Computed values

| compound | space group | system | theory | remark | calculated smallest direct gap [eV] | expt. |
|---|---|---|---|---|---|---|
| Ga2O3 | - | (0001) film, about 9 Å thick, with Y for the outermost Ga | HSE06@PBE | - | 3.116 | - |
| tellurium dioxide | #19 | - | GGA-PBE | - | 2.906 | TeO2 (alpha-TeO2 (paratellurite), P41212): smallest direct gap 3.79 eV (powder, diffuse reflectance spectroscopy) |
| 3C-aluminum nitride | - | - | HSE06@PBE | - | 5.491 | AlN (F-43m): smallest direct gap 5.93 eV (film, spectroscopic ellipsometry) |
| zinc tungstate | #13 | (0 1 0) surface, 11.6 Å film | vdW-DF-cx | - | 3.044 | - |
| SnSiO4 | P21 | (100) surface, 13.9 Å film | GGA-PBE | - | 2.536 | - |
| gallium tantalate | #141 | (1 1 0) surface, 6.8 Å film | GGA-PBEsol | - | 3.144 | - |
| zircon-type hafnium silicate | - | (1 1 0) surface, 9.4 Å film | HSE06@PBE | - | 6.171 | - |
| magnesium orthostannate | #55 | (0 1 0) surface, 4.9 Å film | GGA-PBE | - | 3.108 | - |
| Mg₂Zn₂S₃Se | #156 | (11-20) surface, 3.9 Å film | GGA-PBEsol | - | 3.042 | - |
| fluorite cadmium fluoride | - | (1 1 1) surface, 19.0 Å film | HSE06@PBE | - | 5.283 | bulk CdF2 (Fm-3m): smallest direct gap 8.7 eV |
| GaAl₃As₄ | #164 | (11-20) surface, 5.6 Å film | GGA-PBEsol | doubtful: the gap is so narrow that the bands may be crossed or inverted | 0.194 | bulk Ga0.25Al0.75As (alloy, F-43m): smallest direct gap 2.42 eV (300 K, Schottky barrier photoresponse) |
| tin disulfide | #227 | - | HSE06@PBE | - | 2.093 | SnS2 (CdI2 type (C6), P-3m1): smallest direct gap 2.88 eV (direct transition, optical absorption) |
| NaLiC₂ | #44 | (1 0 0) surface, 8.1 Å film | HSE06@PBE | - | 4.844 | - |
| ilmenite-type magnesium metasilicate | - | (0001) surface, 4.6 Å film | HSE06@PBE | - | 4.928 | bulk MgSiO3 (enstatite, Pbca): band gap 8.8 eV (300 K, normal-incidence specular reflectance) |
| GeSi₂N₄ | #11 | - | HSE | - | 5.067 | - |
| orthorhombic barium hydride | - | (1 0 0) surface, 9.9 Å film | r²SCAN | - | 3.530 | - |
| Na₃HF₂ | #12 | (1 0 0) surface, 10.0 Å film | HSE06@PBE | - | 4.550 | - |
| La₂SO₆ | #15 | (0 0 1) surface, 12.1 Å film | LDA | - | 4.264 | bulk La2SO6 (monoclinic, C2/c): band gap 5.3 eV |
| orthorhombic zinc germanium nitride | #33 | (1 0 0) surface, 13.6 Å film | PBE0@PBE | - | 3.142 | bulk ZnGeN2 (Pna21): band gap 3.2 eV (powder, diffuse reflectance at room temperature) |
| Ge₂CO₂ | #119 | two-dimensional structure, 2 layers | PBE0@PBE | - | 3.730 | - |
| HfSn₃O₈ | #65 | (0 1 0) surface, 10.3 Å film | HSE06@PBE | - | 2.813 | - |
| β-hafnium nitride iodide | - | two-dimensional structure, 2 layers | LDA | - | 2.087 | - |
| WMo₂S₆ | #8 | two-dimensional structure, 2 layers | HSE | - | 1.721 | - |
| MgSiN2 | P3m1 | (11-20) surface, 9.3 Å film | GGA-PBE | - | 1.774 | MgSiN2 (Pna21): smallest direct gap 6.35 eV (film, optical transmittance) |